Formula, Symmetry, Case, Functional, Average volume per atom [Å^3/atom], experiment
In4TeSe2S, "P3m1, No. 156", -, PBE+D3(BJ), 30.1, -
beta-tridymite silica, "P63/mmc, No. 194", -, Vashishta (force field), 17.1, volume = 15.23 Å³/atom (diffraction)
ScAl3O6, "Cm, No. 8", -, PW91, 10.6, -
Ga4PAs2Sb, Cm, -, DFT (PBE), 24.7, -
Nb4P2O, "P-6m2, No. 187", at 4 GPa, DFT (PBEsol), 15.1, -
AgNiVF6, P321, -, PBE+U, 13.0, -
Cr3GeP, "P-421m, No. 113", -, DFT (PBEsol), 13.5, -
boron thiophosphate, "I222, No. 23", +3.6% biaxial strain in the (001) plane, PBEsol+D3(BJ), 20.1, unstrained BPS4 (I222): volume = 22.15 Å³/atom (diffraction)
osbornite (titanium nitride), -, -, DFT (PBEsol), 9.3, volume = 9.49 Å³/atom (diffraction)
CoCuSi4, "R-3m, No. 166", at 8 GPa, PET-OMAD-S (machine-learned potential), 12.7, -
Sn6S5Se, Amm2, at 2 GPa, PET-OMAD-S (machine-learned potential), 22.4, -
Cu2InGaSe4, "I-4, No. 82", -, DFT (r2SCAN), 23.2, -